DFT results

Experimentally, BeSO4 (I-4) has a volume of 11.59 Å³/atom (diffraction). PBE+D3(BJ) predicts that BeSO₄ (F4̄3m, No. 216) has an atomic volume of 14.8 Å³/atom. Stillinger-Weber (force field) gives Cd3S2Te (I-4m2) an atomic volume of 27.6 Å³/atom. When unstrained TaN (P-62m) is measured, the volume is 11.34 Å³/atom (diffraction). PBEsol predicts that epsilon-TaN (P6̄2m, No. 189) ((0001) biaxial strain, ε = +1%) has an atomic volume of 11.4 Å³/atom. LDA gives AgK₅S₃ (P6̄2m, No. 189) ((0001) biaxial strain, ε = +3%) an atomic volume of 31.4 Å³/atom. AM05 predicts that ordered PbHf₀.₅Ti₀.₅O₃ (Amm2, No. 38) (remark: doubtful) has an atomic volume of 13.3 Å³/atom. PET-OMat-S (machine-learned potential) gives MoNb (R3̄m, No. 166) an atomic volume of 17.5 Å³/atom. LDA predicts that CuAg₂Co (R3m, No. 160) has an atomic volume of 13.5 Å³/atom. PBE+D3(BJ) gives Sn2Se3Te (Pmn21) an atomic volume of 28.3 Å³/atom.